{"formula": "ZrVAl", "sg": "Amm2", "xc": "DFT (PBE)", "largest local magnetic moment (spin contribution) [μ_B]": 0.000}
{"formula": "HfNBr", "sg": "Pmmn", "case": "at 2 GPa", "xc": "PET-OMat-S+D3(BJ) (machine-learned potential)", "V/N [A^3/atom]": 19.9, "experimental value": "HfNBr (Pmmn) at ambient pressure: volume = 21.12 Å³/atom (diffraction)"}
{"formula": "BaAuTeF", "sg": "P4/nmm", "xc": "PBE0", "calculated band-gap energy [eV]": 2.18}
{"formula": "Ti2NbN3", "sg": "P-3m1", "case": "-1.5% biaxial (0001) strain at constant perpendicular cell length", "xc": "revTPSS", "D(E) averaged from about 0.2 eV below to about 0.2 eV above EF [states/eV per atom]": 0.435}